DFT-PBEsol predicts that cubic PbHfO3 (Pm-3m) has a compression modulus of 181 GPa. In the lab, PbHfO3 (orthorhombic perovskite, Pbam) shows a bulk modulus of 142 GPa.
DFT-PBE predicts that ordered NaMg0.5Cd0.5 (P63/mmc) has a compression modulus of 20 GPa.
AM05 predicts that rocksalt tin telluride (Fm-3m) has a compression modulus of 45 GPa. In experiments on it, the bulk modulus is 37.8 GPa (isotropic average of measured elastic constants).
MACE-MPA-0 (machine-learned potential) gives NiCu (P4/mmm) (keeping the AuCu lattice) a compression modulus of 20 GPa.
DFT-PBE predicts that TaSiC2 (P63mc) has a compression modulus of 199 GPa.
MACE-MPA-0 (machine-learned potential) gives TiWSi4 (Cmmm) a compression modulus of 212 GPa.
DFT (LDA) gives ordered Hg0.5Zn0.5S (P3m1) a compression modulus of 73 GPa.
PET-OMat-S (machine-learned potential) predicts that BiGaS3 (P21/m) has a compression modulus of 18 GPa.
DFT-PBEsol gives VMn2Sn (Fm-3m) (remark: doubtful) a compression modulus of 213 GPa.
GFN1-xTB (tight binding) gives copper (Cu) a compression modulus of 72 GPa. As measured, it has a bulk modulus of 140 GPa (293 K, soft).
DFT-PBEsol predicts that niobium diboride (NbB2) (P6/mmm) (keeping the VB2 lattice) has a compression modulus of 567 GPa.
DFT-PBEsol predicts that CaSnS2 (Cmmm) has a compression modulus of 61 GPa.
MACE-MPA-0 (machine-learned potential) predicts that Co4GePt (P-6m2) has a compression modulus of 209 GPa.
DFT-PBEsol predicts that Mg4N (Pm-3m) has a compression modulus of 65 GPa.
Stillinger-Weber (force field) gives Zn5S4Te (R3m) a compression modulus of 106 GPa.
PET-OMat-S (machine-learned potential) predicts that trigonal Se (P3221) has a compression modulus of 8 GPa. Experimentally, it has a bulk modulus of 9.1 GPa (hexagonal, 298 K).
MACE-MPA-0 (machine-learned potential) predicts that PtNi2TeO6 (R3) has a compression modulus of 153 GPa.
PET-OMat-S (machine-learned potential) gives ordered InSb0.25As0.75 (P-43m) a compression modulus of 45 GPa.
PET-OMAD-S+D3(BJ) (machine-learned potential) predicts that Sb3InS3Se3 (R3m) has a compression modulus of 47 GPa.
DFT-PBE predicts that WCo2Al (P4/mmm) has a compression modulus of 228 GPa.
DFT-PBE predicts that AlNb (P4/mmm) (keeping the AlMn lattice) has a compression modulus of 335 GPa.
DFT (LDA) gives MgBeO2 (P3m1) a compression modulus of 156 GPa.
DFT-PBE predicts that CaF2-type nickel disilicide has a compression modulus of 145 GPa.
Stillinger-Weber (force field) predicts that ordered Cd0.5Zn0.5Se (R3m) has a compression modulus of 60 GPa.
PET-OMat-S+D3(BJ) (machine-learned potential) gives ordered Sn0.5Si2.5N4 (Pm) a compression modulus of 169 GPa.
DFT (r2SCAN) gives tungsten disulfide (WS2) (Fd-3m) a compression modulus of 84 GPa. Experimentally, WS2 (P63/mmc) has a bulk modulus of 61 GPa.
SevenNet-0 (machine-learned potential) predicts that CeSnO4 (C2/c) has a compression modulus of 138 GPa.
DFT-PBEsol predicts that In2GaP2As (I-4m2) has a compression modulus of 67 GPa.
DFT-PBE predicts that SnGe (F-43m) has a compression modulus of 46 GPa.
DFT-PBE gives nickel germanide (NiGe) (P63/mmc) a compression modulus of 137 GPa.
GFN1-xTB (tight binding) predicts that cubic titanium carbide has a compression modulus of 273 GPa. Measurements on it find a bulk modulus of 242 GPa (NaCl structure, from elastic constants).
rev-vdW-DF2 predicts that LiPdAl2 (Fm-3m) (under 5 GPa pressure) has a compression modulus of 130 GPa.